When Ir on Ge's site in BeGeAsP in Cc is calculated with the study of a defect (r²SCAN, against HSE06's band edges), the formation energy of the defect with the Fermi level at mid-gap, under growth conditions that favour it is 2.46 eV. We ran r²SCAN+U on RuMo$_{7}$(P$_{2}$O$_{7}$)$_{8}$ in P$\bar{1}$, #2 and found that its calculated E$_{g}$ is 0.79 eV. When BaPr$_{2}$CuO$_{5}$ in P4/mbm, #127 is calculated with DFT-HSE06 (remark: 4f levels left out), the calculated E$_{g}$ is 3.59 eV. When a (01$\bar{1}$2)-oriented SmAgO$_{2}$ surface in R$\bar{3}$m, #166 is calculated with the study of adsorption in HSE06 (starting from r²SCAN's structures), the H adsorption energy (HSE06) is 0.14 eV. When Hf$_{2}$ZrN in C2/c, #15 is calculated with DFT-r2SCAN, the ρ is 10.88 g/cm3, the formation energy with respect to competing phases is 23 meV per atom, the E$_{coh}$ per atom is 6.83 eV atom⁻¹ and the DOS at the Fermi level is 0.67 per eV per atom. When Ta$_{5}$MnRu$_{6}$ in Immm, #71 is calculated with DFT-r2SCAN, the formation enthalpy is -0.41 eV atom⁻¹. We ran rev-vdW-DF2 on LaPSe$_{4}$ in P2$_{1}$/m, #11 and found that its formation enthalpy is -0.89 eV atom⁻¹. When beta-BiAsO$_{4}$ is calculated with DFT-HSE06, the HSE06 conduction-band complexity factor is 4.1, the m$_{e}$* (HSE06, lightest direction) is 0.66 m₀, the largest principal electron effective mass (HSE06) is 0.82 m₀, the minimum same-k energy spacing from the lowest conduction band to the next near the conduction band minimum in HSE06 is 0.67 eV, the assured electron complexity factor (HSE06) is 4.1 and the assured electron density-of-states effective mass (HSE06) is 1.82 m₀. When a (130)-oriented Hf$_{3}$AlN surface in Cmcm, #63 is calculated with DFT-r2SCAN, the r2SCAN molecular adsorption energy of H$_{2}$ is -0.54 eV. When Bi4TeS2 in R-3m is calculated with r²SCAN+D4, the elastic shear modulus is 19 GPa and the Young's modulus is 48 GPa. We ran r²SCAN+rVV10, without spin-orbit coupling, at 300 K on MgCdZn$_{2}$Se$_{4}$ in I$\bar{4}$2m, #121 and found that its conduction-band density of states effective mass is 0.15 m₀ and its hole DOS mass is 1.87 m₀. We ran the study of adsorption in HSE06 (starting from r²SCAN+rVV10's structures) on the (010) surface of CsLaCdTe3 in Cmcm and found that its energy of adsorption of CO from the Heyd–Scuseria–Ernzerhof (HSE06) functional is -0.12 eV. When a (103)-oriented BaTl$_{2}$Sb surface in P4mm, #99 is calculated with r²SCAN+rVV10, the surface energy per unit area is 0.55 J m⁻². When cubic Na$_{2}$WO$_{4}$ is calculated with r²SCAN0, the calculated smallest direct band-gap energy E$_{g}$,dir is 8.00 eV, the ρ is 5.27 g/cm3 and the formation energy with respect to competing phases is -77 meV per atom. When ZrTi7Nb8Sb8O48 in P1 is calculated with r²SCANh, the mean atomic volume is 12.3 Å³ per atom. When CsSmW2O8 in C2/c is calculated with DFT-r2SCAN, the mean atomic volume is 14.1 Å³ per atom. When TaRu$_{3}$Si$_{2}$ in P4/mmm, #123 is calculated with DFT-r2SCAN, the net magnetization is 0.00 μB per atom. When a (001)-oriented anti-K2NiF4-type Ca$_{4}$Sb$_{2}$O surface (sites: 1) is calculated with the study of adsorption in the RPA (on RPBE's orbitals and r²SCAN+rVV10's structures), the adsorption energy ΔE$_{ads}$ of H at the random-phase approximation (RPA) level is 1.44 eV. We ran r²SCAN+rVV10 on AlAsO$_{3}$ in R$\bar{3}$, #148 and found that its net magnetization is 0.00 μB per atom. We ran DFT-HSE06 on Zn$_{2}$TaN$_{3}$ in Cmc2$_{1}$, #36 (no spin) and found that its calculated E$_{g}$ is 3.40 eV. As measured, Zn2TaN3 (alloy, P63mc) has a band gap of 2.4 eV (film, UV-Vis absorption). When Nd$_{3}$BiO$_{6}$ in Ia$\bar{3}$, #206 is calculated with DFT-r2SCAN, the mean atomic volume is 17.2 Å³ per atom. When Cs8Sm7YGe8Se32 in P1 is calculated with HSEsol, the mean atomic volume is 30.9 Å³ per atom. When Ag$_{3}$MnF$_{7}$ in P4/mbm, #127 is calculated with r²SCAN+rVV10, the highest magnetic moment on any atom is 2.45 μ_B, the magnetisation μ$_{0M}$ is 0.00 T and the min(E$_{non}$-FM) − E$_{FM}$ is -1 meV per magnetic atom. We ran r²SCAN+rVV10 on the (010) surface of HgCd2Te3 in Cc and found that its valence band maximum below the vacuum level is 5.41 eV. We ran r²SCAN+rVV10 on Na3MoCl6 in P-31c and found that its formation enthalpy is -1.79 eV atom⁻¹. When Sc$_{3}$Bi$_{2}$Te in I4/mmm, #139 is calculated with DFT-r2SCAN, the ρ is 7.08 g/cm3, the formation energy with respect to competing phases is 23 meV per atom, the E$_{coh}$ per atom is 4.14 eV atom⁻¹ and the DOS at the Fermi level is 0.39 per eV per atom. When Tl$_{2}$CaSe$_{2}$ in R$\bar{3}$m, #166 is calculated with DFT-HSE06, the calculated E$_{g}$ is 1.32 eV. We ran DFT-r2SCAN on Y$_{2}$AlTe in Cmcm, #63 and found that its energy cost of the most favourable interchange of two atoms of different species is 1.38 eV. We ran DFT-HSE06 on RbNdTe₄ in P4/nbm (remark: 4f levels left out) and found that its calculated E$_{g}$ is 0.79 eV. We ran r²SCAN+rVV10 on Rb3GaSb2 in Ibam and found that its mean atomic volume is 40.5 Å³ per atom. We ran DFT-r2SCAN on Co in an interstitial position in CaNbO$_{3}$ in Pnma, #62 and found that its binding energy (BE) of one additional Co atom is -2.63 eV, its ΔV$_{rel}$(Co_i) is 6.0 Å³ and its M$_{tot}$(host cell + one Co atom) − M$_{tot}$(host cell) is 0.02 μ_B. We ran r²SCAN+rVV10 on a (001)-oriented InSb surface in P4/nmm, #129 and found that its workfunction is 5.05 eV. In the lab, InSb (zinc blende, F-43m) shows a work function of 4.77 eV.